First-principles data

crystal & symmetry & case & experiment & theory & result \\
\hline
PbSi$_{3}$O$_{8}$ & C2 & - & - & PBEsol & average distance from the Pb site to its 4 nearest neighbors 2.065 Å \\
Ge$_{2}$ZrNbO$_{6}$ & Pmm2 & - & - & MACE-MPA-0 (machine-learned potential) & ΔH$_{f}$ -2.18 eV atom⁻¹ \\
Y$_{2}$Bi$_{2}$NCl & P3m1 & - & - & r²SCAN+D3(BJ) & density ρ 7.295 g/cm3; mean nearest-neighbor separation 2.825 Å; unit-cell parameter a 3.530 Å; unit cell dimension c 27.22 Å; average distance from the N site to its 6 nearest neighbors 2.507 Å \\
FePb$_{3}$S$_{4}$ & Cmmm & - & - & PBEsol & density of states N(E) averaged over approximately E$_{F}$ ± 0.2 eV 0.571 states/eV per atom; spin polarisation of the electronic states near the Fermi level -96.76 %; maximum local spin moment 3.288 μB \\
TiCr$_{3}$Al$_{2}$C$_{2}$ & P3m1 & -2.4% uniaxial deformation along [11-20] & - & PET-OMAD-S (machine-learned potential) & strain energy E$_{s}$ 5.573 meV per atom; uniaxial normal stress (compression negative) -6.794 GPa \\
BaHfS$_{3}$ & P4mm & - & - & PBEsol & unit-cell parameter a 4.952 Å; unit cell dimension c 4.954 Å; density ρ 5.631 g/cm3; mean nearest-neighbor separation 2.671 Å; shortest interatomic distance involving Hf 2.460 Å \\
MnSe & I-4m2 & +1% biaxial strain in the (110) plane & - & LDA & net spin moment 0.00 Bohr magnetons per atom \\
FeSi & P6/mmm & - & FeSi (P213): band gap 0.06 eV (electrical transport) & PBE & calculated bandgap 0.00 eV \\